Calculated properties

Calculations on Sc3BSn in Pm-3m with B3PW91 yield a calculated Eg of 0.00 eV.
Calculations on KSnBi in P63mc with DFT (PBEsol) yield an E_form of -0.27 eV/atom.
Calculations on Ag2BC2 in I4/mmm, #139 with DFT-LDA yield an E_form of 1.24 eV/atom.
With PET-OMat-S+D3(BJ) (machine-learned potential), we obtain for YScIn2N4 in R3m, #160 an E_form of -0.94 eV/atom.
With r2SCAN meta-GGA, we obtain for TaRhAl2 in P4/mmm, #123 a product of resistivity and electron mean free path, averaged over directions of 11.16 10⁻¹⁶ Ω m², a basal-plane resistivity scaling figure of merit (ρ0λ) of 9.911 10⁻¹⁶ Ω m², a (ρλ)_c of 14.93 10⁻¹⁶ Ω m², a Poisson's ratio (Hill) of 0.311, a polycrystalline longitudinal elastic wave velocity vl of 5.587 km/s and a transverse elastic wave velocity in the polycrystal of 2.927 km/s.
With DFT-LDA, we obtain for face-centered cubic platinum (biaxial ε∥ = -1.5%, (001) plane) a basal-plane resistivity scaling figure of merit (ρ0λ) of 3.409 10⁻¹⁶ Ω m² and a (ρλ)_c of 3.506 10⁻¹⁶ Ω m².
As measured, unstrained Pd (Fm-3m) has a plasma energy of 6.5 eV (crystalline, Drude fit), a plasma energy of 5.5 eV and a plasma energy of 5.46 eV (Drude fit by eye to infrared optical constants). With DFT (PBE), we obtain for face-centered cubic palladium (-3% biaxial strain in (001), no Poisson relaxation) a N(E) within ~0.2 eV of EF of 2.073 states/eV per atom, a mean magnitude of the group velocity on the Fermi surface of 2.979 10⁵ m/s, a direction-averaged Drude plasma frequency of 7.545 eV, an ωp (basal plane) of 7.561 eV, a ħω_p,c of 7.515 eV and a product of resistivity and electron mean free path, averaged over directions of 3.997 10⁻¹⁶ Ω m².
Calculations on Sc3AgN in Pm-3m, #221 with revPBE yield a N(E) within ~0.2 eV of EF of 1.446 states/eV per atom.
Calculations on PdPtGe in I-4m2, #119 with DFT (PBEsol) yield a B0 of 182 GPa.
Calculations on NiMo in Pm-3m, #221 with SevenNet-l3i5 (machine-learned potential) yield an E_form of 0.17 eV/atom.
Calculations on nickel carbide in P6322, #182 with DFT (PBEsol) yield an intrinsic resistivity at 300 K of 15.4 micro-ohm cm.
With DFT (PBEsol), we obtain for ordered Cd0.5Hg0.5S in P-4m2, #115 a B0 of 61 GPa.
Experiment gives Na2MoO4 (Fd-3m) a highest zone-centre phonon of 888 cm⁻¹ (cubic spinel, powder, 300 K, Raman spectroscopy). With PET-OMAD-S (machine-learned potential), we obtain for Na2MoO4 in Fd-3m (remark: without LO-TO splitting) a highest-frequency Γ mode without LO–TO splitting of 884 cm⁻¹.
Calculations on rock-salt magnesium selenide in Fm-3m, #225 (uniaxial strain ∥ [110]: +3%) with PET-MAD-S 1.6 (machine-learned potential) yield a mean atomic volume of 20.9 A^3/atom.
With DFT (PBEsol), we obtain for ordered Hf0.5Ti0.5N in R3m, #160 a wavenumber of the lowest-lying optical phonon at the Brillouin zone centre (negative if imaginary) of 139.5 cm⁻¹, a ρph(300 K) in the ab plane of 22.13 micro-ohm cm, a phonon-induced electrical resistivity in the c direction at 300 K of 24.04 micro-ohm cm, an EPC constant λ of 0.455 and an electronic MFP λe (T = 300 K) of 5.896 nm.
When LiCl (Fm-3m) is measured, the band gap is 9.4 eV (rock salt, mostly low-temperature values). Calculations on rock-salt LiCl in Fm-3m with DFT (PBE) yield a calculated Eg of 6.17 eV.